Task: estimate the DFT-PBEsol result for cubic NbC [F-43m, cubic].
Answer: density of states N(E) averaged over approximately E_F ± 0.2 eV 0.493 states/eV per atom, average v_F 5.429 10⁵ m/s, VRH shear modulus G 67.51 GPa, VRH-averaged elastic modulus E 183.7 GPa, E − E_rocksalt 668.0 meV/atom and Poisson's ratio ν_H in the Hill approximation 0.360
As measured, NbC (Fm-3m) has a shear modulus of 182 GPa and a Young's modulus of 429 GPa (polycrystal, 300 K, nanoindentation). As measured, NbC (cubic, Fm-3m) has a Poisson's ratio of 0.22 (293 K).

Task: estimate the DFT-PBEsol result for BaMgCu [P4/nmm] (+2% biaxial strain in the (001) plane).
Answer: density of states N(E) averaged over approximately E_F ± 0.2 eV 0.803 states/eV per atom and direction-averaged in-plane stress σ_ip (positive for tension) 0.291 GPa

Task: estimate the optB86b-vdW result for tetragonal La6FeCoSn2 [I4mm, tetragonal] (uniaxially strained by -3% along [100]).
Answer: density of states N(E) averaged over approximately E_F ± 0.2 eV 0.670 states/eV per atom

Task: estimate the DFT-PBEsol result for tetragonal In2Cu2BiSb [P-4m2, tetragonal] (at 2 gigapascals) (remark: doubtful: the k-mesh, or the interpolation on it, may be too coarse).
Answer: density of states N(E) averaged over approximately E_F ± 0.2 eV 0.494 states/eV per atom